Simulation summary

ordered Sn₀.₁Ge₀.₃Si₀.₆ (Imm2); SCAN (remark: doubtful: the gap is so narrow that the bands may be inverted); hole effective mass mh* harmonically averaged over directions: 0.175 m₀
Pb₄ZnSeTe₄ (I4/mmm); r²SCAN; hole effective mass mh* harmonically averaged over directions: 0.196 m₀; optical transition energy (median): 2.476 eV
SnS, 2D sheet; r²SCAN (remark: doubtful: it relaxed to a cell whose proportions differ from the given one's by over 8%); hole effective mass mh* harmonically averaged over directions: 0.897 m₀
GeSe₂ (I-42d), (001) in-plane biaxial strain of +2.4%, no out-of-plane cell relaxation; LAK; hole effective mass mh* harmonically averaged over directions: 0.582 m₀; energy difference ΔE with respect to the unstrained lattice: 3.914 meV atom⁻¹; average in-plane stress (tensile positive): 0.917 GPa
SrSO₃ (P2₁/m); TPSS; hole effective mass mh* harmonically averaged over directions: 2.352 m₀
C₁₀H₁₄O₄Pt (P-1), (001) in-plane biaxial strain of -2.4%, no out-of-plane cell relaxation; r2SCAN+D3(BJ) (remark: doubtful); hole effective mass mh* harmonically averaged over directions: 2.075 m₀
Rb₂LaReN₄ (I-4); MS-B86bl (remark: doubtful); hole effective mass mh* harmonically averaged over directions: 2.595 m₀
LaLuO₃ (R-3c); PBEsol; hole effective mass mh* harmonically averaged over directions: 0.918 m₀
ordered SnTe₀.₂₅S₁.₇₅ (P3m1), -1.5% isotropic strain within the (0001) plane; r2SCAN+rVV10; hole effective mass mh* harmonically averaged over directions: 0.492 m₀
ordered AlAs₀.₂₅Sb₀.₇₅ (Pc); mBJ; hole effective mass mh* harmonically averaged over directions: 0.270 m₀
ordered Rb₀.₅K₀.₅PbSb (P3m1); r²SCAN; hole effective mass mh* harmonically averaged over directions: 0.328 m₀
NaCdI3 (R-3), +2% biaxial strain in the (0001) plane, other dimensions held; PBEsol+D3(BJ); hole effective mass mh* harmonically averaged over directions: 1.245 m₀
C₄H₃Cl₂NS (P2₁/c); r2SCAN+D3(BJ); hole effective mass mh* harmonically averaged over directions: 2.753 m₀
TlPbI₃ (Pnma); r²SCAN (remark: doubtful); hole effective mass mh* harmonically averaged over directions: 0.870 m₀
C2H8CdI2N4Se2 (P21/c); rVV10; hole effective mass mh* harmonically averaged over directions: 2.389 m₀
TiS₃ (P2₁/m), [010]–[001] shear strain: +1.5%; GLLB-SC; hole effective mass mh* harmonically averaged over directions: 0.724 m₀; vs measured: unstrained TiS3 (P21/m): hole mass 0.37 m_e (along a, nano-ARPES)
Na3TeF (Pm-3m), +1% biaxial strain in the (001) plane; PBEsol; hole effective mass mh* harmonically averaged over directions: 0.770 m₀; energy difference ΔE with respect to the unstrained lattice: 0.612 meV atom⁻¹; average in-plane stress (tensile positive): 0.654 GPa
Li₃SO₄F (P-43m); LDA+U (remark: doubtful); hole effective mass mh* harmonically averaged over directions: 4.842 m₀
C₁₄H₁₂N₂Se₄ (P-1), under 2 GPa; rVV10 (remark: doubtful: the gap is so narrow that the bands may be inverted); hole effective mass mh* harmonically averaged over directions: 2.055 m₀
CdSiO3 (P21/c), +2% uniaxial strain along [010]; HSE06 (remark: doubtful); hole effective mass mh* harmonically averaged over directions: 2.959 m₀
hcp Ar (P6₃/mmc); LDA; hole effective mass mh* harmonically averaged over directions: 1.959 m₀
ordered Rb₁.₅K₀.₅CuP (Pm); BEEF-vdW (remark: doubtful); hole effective mass mh* harmonically averaged over directions: 2.089 m₀
SO₃ (P2₁/c), uniaxial strain ε = +2% along [001]; rev-vdW-DF2; hole effective mass mh* harmonically averaged over directions: 3.944 m₀; energy difference ΔE with respect to the unstrained lattice: -0.081 meV atom⁻¹; stress along the uniaxial loading direction (positive for tension): 0.363 GPa
BaPb₃O₄ (Cmmm); mBEEF (remark: doubtful); hole effective mass mh* harmonically averaged over directions: 0.181 m₀
ordered In₀.₅Ga₂.₅BN₄ (R3m); PBEsol; hole effective mass mh* harmonically averaged over directions: 0.643 m₀
β-Zn₂V₂O₇, [010]–[100] shear strain: +3.6%; PBEsol (remark: doubtful: it relaxed to a cell whose proportions differ from the given one's by over 8%); hole effective mass mh* harmonically averaged over directions: 2.437 m₀; energy difference ΔE with respect to the unstrained lattice: 1.056 meV atom⁻¹; shear stress: 0.760 GPa
AuInS2 (P42/m), -0.5% biaxial strain in the (001) plane; PBEsol (remark: doubtful: it relaxed to a cell whose proportions differ from the given one's by over 8%); hole effective mass mh* harmonically averaged over directions: 0.923 m₀; energy difference ΔE with respect to the unstrained lattice: 0.102 meV atom⁻¹; average in-plane stress (tensile positive): -0.061 GPa
SrGe3Te4 (Pm); PBEsol (remark: doubtful); hole effective mass mh* harmonically averaged over directions: 0.096 m₀
Ba2GaNbO6 (P4/mmm); r²SCAN (remark: doubtful); hole effective mass mh* harmonically averaged over directions: 1.515 m₀
LaCrH6 (R-3m); optB86b-vdW (remark: not the ground state); hole effective mass mh* harmonically averaged over directions: 0.337 m₀; largest local magnetic moment (spin contribution): 2.720 Bohr magnetons
CdGa₄As₄Se (Cm), same cell size and shape as CdGa₄P₄Se; r²SCAN; hole effective mass mh* harmonically averaged over directions: 0.171 m₀
Sc₂S₃ (Fddd), uniaxial strain ε = -0.8% along [001]; PBEsol; hole effective mass mh* harmonically averaged over directions: 0.399 m₀; energy difference ΔE with respect to the unstrained lattice: 0.449 meV atom⁻¹; stress along the uniaxial loading direction (positive for tension): -0.879 GPa